| formula | space group | case | functional | remark | theoretical band gap [eV] | expt. |
|---|---|---|---|---|---|---|
| NbAu2 | P6/mmm | -4.5% biaxial strain in the (11-20) plane | LDA | - | 0.00 | - |
| Cs₂SI₂Br₄ | I4/mmm | - | HSE06 | - | 1.99 | - |
| Sc₄SnTe₇ | P-3m1 | - | HSE06 | - | 0.71 | - |
| VSn4 | I-42m | +2% uniaxial strain along [100], other dimensions held | PBEsol+DMFT | - | 0.00 | - |
| Ni₇Fe₃ | C2/m | (001) in-plane biaxial strain of +4.5%, no out-of-plane cell relaxation | HSE03 | - | 0.00 | - |
| In₄AgNi₃ | P4/mmm | P4/mmm configuration, 50% heteroatomic pairs | LAK | - | 0.00 | - |
| antifluorite potassium hexachlororhenate | Fm-3m | - | evGW@r²SCAN | not the ground state | 4.63 | - |
| CO₂ (carbon dioxide) | P4₂/mnm | at a pressure of 2 GPa | r²SCAN+rVV10 | - | 7.24 | - |
| BeMnSe₂ | P-4m2 | parallel spin alignment | LDA | doubtful: the gap is so narrow that the bands may be crossed or inverted | 0.05 | - |
| CdPd₃ | Pm-3m | - | PBEsol+DMFT | - | 0.00 | - |
| Al₃Ga₄SbAs₆ | R3m | applied [11-20]–[0001] shear of +0.75% | r2SCAN | - | 0.24 | - |
| C6H14Cl4CoN2 | P21/c | - | HSE06+D3 | - | 4.79 | - |
| Zr₂Si₃Ge | Amm2 | - | r2SCAN | - | 0.00 | - |
| BiLiBa | P6₃/mmc | applied [0001]–[1-100] shear of +1.8% | QSGW | - | 1.13 | - |
| bcc niobium | - | under uniaxial strain of -3% in the [001] direction | HSE06 | - | 0.00 | unstrained Nb (Im-3m): band gap = 0 eV (a metal, no gap) |
| C₁₂H₈AgN₅S₃ | C2 | - | HSE06+D3(BJ) | doubtful | 0.24 | - |
| LaErLi2Si2 | P-3m1 | on the lattice of LaErCu2Si2 | r2SCAN | - | 0.00 | - |
| InNi₄Pt | P-6m2 | - | LDA | - | 0.00 | - |
| rutile tin dioxide | - | - | GW (G0W0 from PBEsol) | - | 2.43 | band gap = 3.5 eV (approximate) |
| Sc₂Si₄O₁₁ | P-1 | - | r²SCAN+D3(BJ) | - | 4.73 | - |
| C₆N₆O₃ | P2₁ | at a pressure of 2 GPa | HSE06+D3 | - | 3.72 | - |
| Mg₂Ge₂P₃As | Amm2 | P1 configuration, 50% heteroatomic pairs | SOGGA | - | 0.00 | - |
| CuLaGeI | R-3m | - | optB88-vdW | - | 0.00 | - |
| BaF₂ (barium fluoride) | P6₃/mmc | at a pressure of 16 GPa | TPSSh | - | 7.00 | BaF2 (Fm-3m) at ambient pressure: band gap = 10.6 eV (probably a direct gap, at 298 K, by two-photon absorption) |